ordered Si<sub>0.125</sub>Ge<sub>0.875</sub> (Amm2, no. 38), neutral antisite silicon on the germanium sublattice (Si<sub>Ge</sub>) (site 2 of 5), 32-atom cell, Si-rich / rSCAN (remark: doubtful: it includes the strain energy of another functional's geometry) / formation energy E<sub>f</sub>: 0.14 eV
nickel (Ni), (111)-oriented slab, about 14 Å thick, with Pd for the outermost Ni / LDA / work function Φ: 5.59 eV
baddeleyite (zirconium oxide) / HSE06 / calculated width of the largest electronic gap close to E<sub>F</sub>: 5.224 eV / calculated HOMO-LUMO energy gap ΔE<sub>HL</sub>: 5.224 eV; vs measured: band gap 5.5 eV
ordered CdSe<sub>0.5</sub>Te<sub>0.5</sub> (R3m, no. 160), (11-20) face, 6.7 Å film / PBEsol / electron affinity χ: 3.98 eV
rhombohedral tetraaluminium tricarbide, (11-20) face, 6.7 Å film / HSE06 / electron affinity χ: 3.02 eV
Nb<sub>3</sub>W<sub>2</sub>Mo (P3m1, no. 156) / MACE-MPA-0 (machine-learned potential) (remark: without LO-TO splitting) / top zone-centre optical mode: 254 1/cm
GeBiSbTe₄ (R3m), 2D form, 2 ML / r2SCAN+rVV10 (remark: doubtful) / ionization potential: 4.34 eV
Si<sub>3</sub>H, neutral hydrogen monovacancy (V<sub>H</sub>) in a sheet, 32-atom cell / vdW-DF2 (remark: doubtful) / electron affinity χ: 4.52 eV
4H-carborundum (P6<sub>3</sub>mc, no. 186) / SevenNet-0 (machine-learned potential) / ΔE<sub>f</sub>: -0.28 eV per atom; vs measured: formation enthalpy -66.6 kJ/mol (4H)
Th<sub>2</sub>Zn (I4/mcm, no. 140), cadmium substituting for zinc (Cd<sub>Zn</sub>), 12.5% Cd / r2SCAN+D3(BJ)-ATM / mean density of states in a window of roughly ±0.4 eV centred on E<sub>F</sub>: 1.021 states/eV per atom
InGaNAs (R3m), (11-20) surface, 5.7 Å film / PBE / average nearest-neighbor distance: 2.102 Å / film thickness measured between the outermost atomic centers: 4.619 Å / closest atom–atom distance: 1.864 Å
Al<sub>5</sub>InP<sub>6</sub> (Cm, no. 8), (0 1 0) face, 17.6 Å film / HSE06 / calculated lowest direct bandgap: 2.291 eV